Computed values

Calculations on WMo₃C₄ (P6₃/mmc) ((0001) plane strained biaxially by +1.2%) with GGA-PBEsol yield a volume of 10 Å³/atom.
Calculations on 3C-SiC (F4̄3m) with RPBE yield a volume of 11 Å³/atom. In the lab, SiC (F-43m) shows a volume of 10.35 Å³/atom (diffraction).
Calculations on Y2PCl3 (P4/mmm) (-3% biaxial strain in the (100) plane) with PET-MAD-S 1.6 (machine-learned potential) yield a volume of 26 Å³/atom.
With r2SCAN meta-GGA, we obtain for Sc₃AlIn₂N₆ (P31m) a volume of 14 Å³/atom.
With r2SCAN meta-GGA, we obtain for Hf2GeSiO8 (Cmm2) a volume of 10 Å³/atom.
With r2SCAN meta-GGA, we obtain for CdSnSb₂ (I4̄2d) a volume of 35 Å³/atom.
Calculations on wurtzite SiGe with DFT-LDA yield a volume of 21 Å³/atom.
With r2SCAN meta-GGA, we obtain for La2Cu2In (P4/mbm) a volume of 24 Å³/atom. Measurements on it find a volume of 24.39 Å³/atom (diffraction).
With GGA-PBEsol, we obtain for CdCu₂ZnO₄ (Pmm2) a volume of 10 Å³/atom.
With PBE+D3(BJ), we obtain for CuSe (P4/nmm) a volume of 18 Å³/atom. Experimentally, CuSe (P63/mmc) has a volume of 19.31 Å³/atom (diffraction).
With MACE-MPA-0 (machine-learned potential), we obtain for monoclinic HfO₂ (P2₁/c) ((001) plane strained biaxially by +1.2%) a volume of 12 Å³/atom. In experiments on unstrained HfO2 (P21/c), the volume is 11.53 Å³/atom (diffraction).
Calculations on InGa₂As₃ (I4̄m2) with CHGNet 0.3.0 (machine-learned potential) yield a volume of 26 Å³/atom.
With DFT-LDA, we obtain for BiSb₃Te₆ (R3m) a volume of 31 Å³/atom.
With PET-MAD-S 1.6 (machine-learned potential), we obtain for GaAlP₂ (P3m1) (+0.8% [0001] uniaxial strain) a volume of 21 Å³/atom.
With GGA-PBE, we obtain for Ni₃Sn₂Bi₂ (Cm) (+2% [100] uniaxial strain) a volume of 20 Å³/atom.
Calculations on Ti₂Se₃Te (P3m1) ((0001) plane strained biaxially by +1%) with DFT-LDA yield a volume of 22 Å³/atom.
Calculations on Ga₈Se₇S (P3m1) with PET-MAD-S 1.6+D3(BJ) (machine-learned potential) yield a volume of 24 Å³/atom.
Calculations on Mo2O3S3 (Cmm2) with PET-OMat-S+D3(BJ) (machine-learned potential) (remark: doubtful: it relaxed to a cell whose proportions differ from the given one's by over 8%) yield a volume of 23 Å³/atom.
Calculations on Bi₃As₅ (R3m) with GGA-PBEsol yield a volume of 26 Å³/atom.
Calculations on WTi₄C₅ (R3̄m) with GFN1-xTB (tight binding) yield a volume of 10 Å³/atom.
With SevenNet-0 (machine-learned potential), we obtain for SrPbTi₂O₆ (I4̄2m) ((110) plane strained biaxially by +0.75%) a volume of 13 Å³/atom.
With GGA-PBE, we obtain for Pt₂Bi (P4/nmm) ((100) plane strained biaxially by +1%) a volume of 20 Å³/atom.
Calculations on CrPtPdNi (Cmmm) with PET-OMat-S (machine-learned potential) yield a volume of 13 Å³/atom.
Calculations on CsSrBr₃ (P1) with DFT-LDA yield a volume of 39 Å³/atom.